Simulation summary

With DFT (PBEsol), we obtain for a (110)-oriented surface of thortveitite (Sc2Si2O7) (space group C2/m, no. 12) (10.2 Å film) a surface energy γ of 0.96 J/m^2.

With DFT (PBEsol), we obtain for the (10-10) surface of Rb2SnF6 (space group P-3m1) (21.4 Å film) an ionization potential (IP) of 7.42 eV.

Calculations on RuCoZnGe (space group F-43m, no. 216) with DFT (PBEsol) (remark: doubtful) yield a density of electronic states g(E) within roughly 0.2 eV on either side of the Fermi level of 0.398 states/eV per atom.

Calculations on a neutral C interstitial defect (C_{i}) in WCo3 (space group Pm-3m, no. 221) (32-atom cell) with DFT (PBE) (remark: doubtful) yield a total spin moment ms of the cell of 1.512 μ_B.

Measurements on undoped SrTe (Fm-3m) find a smallest direct gap of 3.6 eV (optical spectroscopy). Calculations on the neutral Te vacancy (V_{Te}) in rock salt SrTe (32-atom cell) with HSE06@PBE yield a calculated largest gap near EF of 1.792 eV and a calculated energy of the lowest unoccupied state relative to the highest occupied state of 0.727 eV.

Calculations on Ti2Se3Te (space group P3m1, no. 156) with rev-vdW-DF2 yield a density of electronic states g(E) within roughly 0.4 eV on either side of the Fermi level of 0.601 states/eV per atom.

Calculations on an ultrathin sheet of GeSb2S2Te2 (space group R3m, no. 160) (2 layers) with HSE03 (remark: doubtful) yield an ionization potential (IP) of 6.53 eV.

Calculations on a (110)-oriented FeAl surface (space group Pm-3m, no. 221) (10.2 Å film) with DFT (PBE) yield an average distance from each atom to its closest neighbor of 2.473 Å, a height difference between the highest and lowest nuclei in the film of 8.706 Å and a shortest interatomic distance of 2.408 Å.

Calculations on Zr2Ti3Nb (space group P-6m2) with PET-OMAD-S (machine-learned potential) yield a C11 of 168.7 GPa, a C12 of 92.80 GPa, a C13 of 68.21 GPa, a C33 of 162.6 GPa, a C44 of -0.94 GPa and a maximum phonon frequency at Γ (simulation cell) of 250.8 cm^-1.

With HSE06@PBE, we obtain for a (010)-oriented AlBN2 surface (space group Cm, no. 8) (6.8 Å film) a calculated band gap of 3.08 eV.

With DFT (PBEsol), we obtain for a (11-20)-oriented InBP2 surface (space group R3m, no. 160) (7.3 Å film) an average distance from each atom to its closest neighbor of 2.082 Å, a height difference between the highest and lowest nuclei in the film of 6.535 Å and a shortest interatomic distance of 1.916 Å.

With MACE-MPA-0 (machine-learned potential), we obtain for a neutral O interstitial defect (O_{i}) in Y3InN4 (space group Cmmm, no. 65) (32-atom cell, from the pure elements) a formation energy E_f of 0.03 eV.

With PBE+D3(BJ), we obtain for a sheet of SnPtS4 (space group C2/m) (1 layer) a cleaving energy of 0.38 J/m^2.

Calculations on Sn3Ge2C3 (space group Cmm2, no. 35) with DFT (PBE) (remark: doubtful: it includes the strain energy of another functional's geometry) yield a ΔEf of 0.68 eV atom⁻¹.

With PET-OMat-S (machine-learned potential), we obtain for a (100)-oriented La2Ni2In surface (space group P4/mbm, no. 127) (7.5 Å film) a surface energy γ of 0.95 J/m^2.

With GFN1-xTB (tight binding), we obtain for Hf substituting for Si (site 1 of 2) in GeSi5N8 (space group I-4) (1 in 10) a calculated largest gap near EF of 2.362 eV and a calculated energy of the lowest unoccupied state relative to the highest occupied state of 2.362 eV.

With DFT (PBEsol), we obtain for Al4P3As (space group Amm2) a ΔEf of -0.53 eV atom⁻¹.

Calculations on a (11-20)-oriented In2AlP2As surface (space group P3m1, no. 156) (8.3 Å film) with DFT (PBE) yield an E_vac − E_CBM of 3.92 eV.

Calculations on a Ge-for-Al substitution (Ge_{Al}) (4-fold site) in olivine-type MgAl2S4 (1 in 8) with DFT (PBEsol) yield a unit-cell edge length a of 12.47 Å, a b lattice parameter of 7.184 Å, a lattice parameter c of 5.961 Å, an average distance from the dopant site to its 4 nearest neighbors of 2.363 Å and a volumetric strain based on volume per atom of 0.655 %.

Calculations on Y4Sc2InGaN8 (space group Cm, no. 8) with DFT (r2SCAN) (remark: doubtful: it includes the strain energy of another functional's geometry) yield a mixing enthalpy with respect to C2/m Y2ScInN4 and C2/m Y2ScGaN4 of 3.398 meV/atom.

With PBE+D3, we obtain for a (001)-oriented β-CsCl surface (10.3 Å film) a surface energy γ of 0.22 J/m^2.

With DFT (PBE), we obtain for the neutral Nb vacancy (V_{Nb}) in WC-type NbN (36-atom cell, Nb-rich) a formation energy E_f of 3.38 eV.

Calculations on a Mn-for-Fe substitution (Mn_{Fe}) in VFe2Al (space group Fm-3m, no. 225) (1 in 16) with DFT (PBEsol) yield a unit-cell edge length a of 5.645 Å, an average distance from the dopant site to its 8 nearest neighbors of 2.441 Å and a volumetric strain based on volume per atom of 0.274 %.

With HSE06@PBE, we obtain for a (11-20)-oriented InGaAlAs3 surface (space group P3m1, no. 156) (4.1 Å film) a calculated band gap of 2.32 eV.